Within HSE12s, Hf₂MoPb (P4/mmm) is found to have a density of states within about 0.2 eV of the Fermi energy of 0.323 states/eV per atom and a mean carrier speed at the Fermi energy of 5.498 10⁵ m/s. Zn₃CuS₄ (P4̄3m) (+2% uniaxial strain along [111]) was studied in DFT-HSE06, where its density of states within about 0.2 eV of the Fermi energy equals 0.446 states/eV per atom. L12 Fe₃Ga (+1% uniaxial strain along [110]) was studied in DFT-HSE06, where its density of states within about 0.2 eV of the Fermi energy equals 0.415 states/eV per atom, its spin polarisation in the vicinity of the Fermi level equals -38.90 % and its largest local spin magnetic moment μ_spin equals 2.888 μ_B. In experiments on unstrained Fe3Ga (Fm-3m), the ordered moment is 1.7 μB (for Fe). Within DFT-HSE06, ZrAgSi2 (P4/nmm) is found to have a density of states within about 0.2 eV of the Fermi energy of 0.400 states/eV per atom, an isotropic shear modulus μ (Hill approximation) of 77.27 GPa, a Hill-averaged Young's modulus of 192.8 GPa, a C11 of 221.0 GPa, a C12 of 115.4 GPa and a C13 of 77.89 GPa. MnIrO₄ (P2/m) (+2% biaxial strain in the (100) plane) was studied in mBEEF (remark: doubtful), where its density of states within about 0.2 eV of the Fermi energy equals 0.353 states/eV per atom, its spin polarisation in the vicinity of the Fermi level equals 63.02 % and its largest local spin magnetic moment μ_spin equals 3.085 μ_B. Within rSCAN, Y2NiAl4Ge2 (I4/mmm) (-3.6% biaxial strain in the (110) plane) is found to have a density of states within about 0.2 eV of the Fermi energy of 0.325 states/eV per atom. BaCuPb₂ (Cmcm) (on the lattice of BaCuSn2) was studied in DFT-r2SCAN, where its density of states within about 0.2 eV of the Fermi energy equals 0.412 states/eV per atom. Rh3Ag2 (R-3m) (on the lattice of Rh3Pd2) was studied in DFT-r2SCAN, where its density of states within about 0.2 eV of the Fermi energy equals 1.046 states/eV per atom. Mg5Y (P4/mmm) was studied in rSCAN, where its density of states within about 0.2 eV of the Fermi energy equals 0.498 states/eV per atom. Within DFT-HSE06, Mn₆SiGeC₂ (I4̄2m) (remark: doubtful: it relaxed to a cell whose proportions differ from the given one's by over 8%) is found to have a density of states within about 0.2 eV of the Fermi energy of 0.327 states/eV per atom, a spin polarisation in the vicinity of the Fermi level of -44.10 % and a largest local spin magnetic moment μ_spin of 3.805 μ_B. MgLa₂NiIn (P4/mmm) (+1.5% shear strain between [110] and [001]) was studied in HSE12s, where its density of states within about 0.2 eV of the Fermi energy equals 0.636 states/eV per atom, its strain energy equals 0.496 meV per atom and its tangential stress equals 0.370 GPa. Hf₂ScN (P6₃/mmc) was studied in rVV10, where its density of states within about 0.2 eV of the Fermi energy equals 1.042 states/eV per atom. Pt5NiGe3 (Amm2) (at 9 GPa) was studied in DFT-r2SCAN, where its density of states within about 0.2 eV of the Fermi energy equals 0.246 states/eV per atom. Ta₅Cr₃ (P4/mmm) was studied in DFT-PBEsol, where its density of states within about 0.2 eV of the Fermi energy equals 1.089 states/eV per atom. C₂CuN₂Se₂ (C2/m) was studied in r²SCAN+D4, where its density of states within about 0.2 eV of the Fermi energy equals 0.223 states/eV per atom, its spin polarisation in the vicinity of the Fermi level equals -16.10 % and its largest local spin magnetic moment μ_spin equals 0.243 μ_B. Within DFT-r2SCAN, TaO₂ (tantalum dioxide) (Fmm2) is found to have a density of states within about 0.2 eV of the Fermi energy of 0.537 states/eV per atom and a mean carrier speed at the Fermi energy of 2.446 10⁵ m/s. In₂AsSb₂P₅ (I4̄m2) (on the lattice of In2AsAl2P5) was studied in HISS+SOC, where its density of states within about 0.2 eV of the Fermi energy equals 0.397 states/eV per atom. Zr₃S₂Se₂Te₂ (P3m1) was studied in r²SCAN+D3(BJ), where its density of states within about 0.2 eV of the Fermi energy equals 0.177 states/eV per atom. Sc₂Mn₄SiGeC₂ (Amm2) (+6.75% shear strain between [100] and [001]) was studied in v2-sregTM, where its density of states within about 0.2 eV of the Fermi energy equals 0.498 states/eV per atom, its spin polarisation in the vicinity of the Fermi level equals -0.52 % and its largest local spin magnetic moment μ_spin equals 1.727 μ_B. CaCu₄As₂ (R3̄m) was studied in OFR2, where its density of states within about 0.2 eV of the Fermi energy equals 0.205 states/eV per atom. Within DFT-PBEsol, Y₃PdNiCuSi₃ (P6̄) is found to have a density of states within about 0.2 eV of the Fermi energy of 0.318 states/eV per atom. Ce₂CuRuSi₂ (P4̄m2) (+1.5% biaxial strain in the (001) plane) was studied in DFT-r2SCAN, where its density of states within about 0.2 eV of the Fermi energy equals 1.396 states/eV per atom, its spin polarisation in the vicinity of the Fermi level equals 59.24 % and its largest local spin magnetic moment μ_spin equals 0.943 μ_B. Within SCAN+rVV10, ScPTe (P4/nmm) is found to have a density of states within about 0.2 eV of the Fermi energy of 0.416 states/eV per atom. Within AM05, MgZnIn₂ (R3̄m) (on the lattice of AgZnIn2) (remark: doubtful: the k-mesh, or the interpolation on it, may be too coarse) is found to have a density of states within about 0.2 eV of the Fermi energy of 0.303 states/eV per atom. ScPtAuAl (F-43m) was studied in DFT-r2SCAN, where its density of states within about 0.2 eV of the Fermi energy equals 0.434 states/eV per atom and its mean carrier speed at the Fermi energy equals 7.674 10⁵ m/s. Within MS1, Hf₃CoNi₂Si₃ (P3m1) (+1.5% uniaxial strain along [0001]) is found to have a density of states within about 0.2 eV of the Fermi energy of 0.574 states/eV per atom. Within DFT-PBEsol, LaCu (P63/mmc) is found to have a density of states within about 0.2 eV of the Fermi energy of 0.996 states/eV per atom, an isotropic shear modulus μ (Hill approximation) of 12.71 GPa, a Hill-averaged Young's modulus of 33.11 GPa, a C11 of 69.43 GPa, a C12 of 45.40 GPa and a C13 of 20.25 GPa. Within MS1, B2 PdCu is found to have a density of states within about 0.2 eV of the Fermi energy of 1.023 states/eV per atom and a mean carrier speed at the Fermi energy of 3.072 10⁵ m/s. Within DFT-r2SCAN, ZrNbRu₂Co₂ (Imm2) is found to have a density of states within about 0.2 eV of the Fermi energy of 1.111 states/eV per atom. Within AM05, Ti3Mg5 (Pmmm) is found to have a density of states within about 0.2 eV of the Fermi energy of 1.042 states/eV per atom, a spin polarisation in the vicinity of the Fermi level of -11.72 % and a largest local spin magnetic moment μ_spin of 0.433 μ_B. double perovskite strontium copper tungstate (+1.5% biaxial strain in the (100) plane) was studied in optB88-vdW, where its density of states within about 0.2 eV of the Fermi energy equals 0.297 states/eV per atom. Ni₃Fe₃Cu₂ (Cmmm) was studied in DFT (LDA), where its density of states within about 0.2 eV of the Fermi energy equals 0.878 states/eV per atom, its spin polarisation in the vicinity of the Fermi level equals -54.07 % and its largest local spin magnetic moment μ_spin equals 2.664 μ_B.